r2SCAN0 run on Ba3SeO6 (R-3) finished: calculated band gap = 5.70 eV
DFT-r2SCAN run on rhombohedral Ag2LiMg4 (R-3m) finished: electronic density of states near the Fermi level (within about 0.2 eV) = 0.352 states/eV per atom
DFT-r2SCAN run on Ca2NF (R-3m) (remark: without LO-TO splitting) finished: highest-frequency Γ mode without LO–TO splitting = 488 cm-1
RPA@PBEsol run on cubic CoFeCrSi (F-43m) (remark: doubtful: it includes the strain energy of another functional's geometry) finished: heat of formation = -0.19 eV atom⁻¹
CAM-B3LYP run on orthorhombic SnO2 (Pbca), +0.5% biaxial strain in the (001) plane (remark: doubtful: this method may have relaxed the cell to another structure than the given one) finished: calculated E_g (direct) = 5.426 eV [experiment: unstrained SnO2 (rutile, P42/mnm): band gap = 3.6 eV (single crystal)]
DFT (LDA) run on rhombohedral SnAl2MgO6 (R3), +0.5% biaxial strain in the (0001) plane finished: energy difference ΔE with respect to the unstrained lattice = 0.704 meV/atom, average in-plane normal stress (+ tensile, − compressive) = 2.360 GPa
r2SCAN+rVV10 run on tetragonal CoTi2 (I4/mmm), at 8 GPa finished: cell volume per atom = 13.6 Å³/atom [experiment: CoTi2 (Fd-3m) at ambient pressure: volume = 12.70 Å³/atom (diffraction)]
AM05 run on RuRh3Al4 (P4/mmm) finished: cell volume per atom = 13.1 Å³/atom
vdW-DF2 run on MgLu3Y2 (P4/mmm) finished: elastic constant C33 = 50.31 GPa, elastic constant C44 = 31.65 GPa, Poisson's ratio (Voigt–Reuss–Hill average) = 0.280, polycrystalline longitudinal sound velocity = 3.223 km s⁻¹, isotropic aggregate V_S = 1.780 km s⁻¹, Debye characteristic temperature from elastic data = 190.0 K
DFT-PBEsol run on Cd2Hg2ZnS5 (R3m), +0.75% biaxial strain in the (0001) plane finished: lowest optical phonon frequency at Γ (imaginary shown as negative) = 21.70 cm-1
DFT-PBEsol run on tetragonal ScSbSe (I4/mmm) finished: cell volume per atom = 22.4 Å³/atom
PET-OMAD-S (machine-learned potential) run on hexagonal PtCaP (P63/mmc) finished: heat of formation = -1.16 eV atom⁻¹
DFT-HSE06 run on orthorhombic Ga5Ti3 (Pmmm) finished: bulk elastic modulus = 119 GPa
DFT-PBEsol run on Cu2CdSiS3Se (Cm) finished: heat of formation = -0.50 eV atom⁻¹
DFT-PBEsol run on orthorhombic Y2MgO4 (Cmcm) finished: direction-averaged optical dielectric constant = 4.223, mean long-wavelength refractive index = 2.055
DFT-PBEsol run on Mn5Ru (Cmmm) (remark: doubtful; without LO-TO splitting) finished: highest-frequency Γ mode without LO–TO splitting = 272 cm-1
DFT-PBEsol run on cubic SrNd3N (Pm-3m) finished: net magnetic moment μ = 2.52 μ_B/atom
DFT-HSE06 run on rhombohedral Zr3C2 (R3m) finished: electronic density of states near the Fermi level (within about 0.2 eV) = 0.471 states/eV per atom
DFT-PBEsol run on orthorhombic Co2LuLaSi2 (Imma), -2.4% uniaxial strain along [100] (remark: without LO-TO splitting) finished: highest-frequency Γ mode without LO–TO splitting = 404 cm-1
DFT-PBEsol run on trigonal ZnHgBe2Te4 (P3m1) finished: elastic constant C13 = 29.25 GPa, elastic constant C33 = 117.0 GPa, elastic constant C44 = 19.50 GPa, Poisson's ratio (Voigt–Reuss–Hill average) = 0.294, polycrystalline longitudinal sound velocity = 3.654 km s⁻¹, isotropic aggregate V_S = 1.973 km s⁻¹
DFT-HSE06 run on CaGe2O5 (P-1), +2% biaxial strain in the (100) plane finished: cell volume per atom = 11.8 Å³/atom [experiment: unstrained CaGe2O5 (P-1): volume = 11.35 Å³/atom (diffraction)]
r2SCAN+D3(BJ)+SOC run on rhombohedral Al3Ga2PSb4 (R3m) finished: cell volume per atom = 26.9 Å³/atom
r2SCAN-L run on LiCu2Ge (Fm-3m) finished: cell volume per atom = 12.6 Å³/atom [experiment: volume = 12.78 Å³/atom (diffraction)]
DFT-HSE06 run on orthorhombic LiYSSe (Cmm2) finished: calculated band gap = 2.87 eV
M06-2X run on monoclinic SnCdCu2S2Se2 (C2), -0.75% biaxial strain in the (001) plane finished: calculated E_g (direct) = 3.687 eV
DFT-HSE06 run on monoclinic Bi3Pb2K4Sb (Cm) finished: mixing energy relative to K2PbSb2 and K2PbBi2 in the Ibam structure = 0.613 meV/atom
PET-OMAD-S (machine-learned potential) run on monoclinic AlAg2 (P21/m) finished: cell volume per atom = 16.2 Å³/atom
rVV10 run on trigonal Zr3SeTe5 (P3m1), +1.6% biaxial strain in the (0001) plane, other dimensions held finished: electronic density of states near the Fermi level (within about 0.2 eV) = 0.279 states/eV per atom, energy difference ΔE with respect to the unstrained lattice = 4.279 meV/atom, average in-plane normal stress (+ tensile, − compressive) = 1.435 GPa
DFT-PBEsol run on orthorhombic Al4Ni3Cu (Cmmm) finished: electron-phonon resistivity at 300 K = 6.5 μΩ cm
DFT (LDA) run on rhombohedral SnSi3 (R3m), +1.6% biaxial strain in the (0001) plane, other dimensions held finished: calculated E_g (direct) = 0.164 eV
DFT-PBEsol run on orthorhombic MoTe2 (Pnnm) finished: electronic density of states near the Fermi level (within about 0.2 eV) = 0.301 states/eV per atom, intraband plasma frequency ω_p (isotropic average) = 1.752 eV, direction-averaged ρλ = 66.06 10⁻¹⁶ Ω m²
DFT-HSE06 run on monoclinic SnCdCu2SSe3 (Cm), +2% uniaxial strain along [010] finished: calculated E_g (direct) = 0.774 eV, energy difference ΔE with respect to the unstrained lattice = 2.025 meV/atom, σ (uniaxial, tension positive) = 1.371 GPa